Computed values

| Compound | Space group | Theory | Volume per atom [Å3/atom] | experiment |
|---|---|---|---|---|
| KLiSe$_3$Th | No. 63 | r2SCAN+rVV10 | 28.1 | - |
| GeIO$_6$Tl | No. 149 | r2SCAN | 15.6 | - |
| Ag$_3$CuSr$_4$ | No. 25 | r2SCAN | 30.8 | - |
| GaNa$_5$O$_4$ | No. 61 | r2SCAN | 13.5 | volume = 13.79 Å³/atom (diffraction) |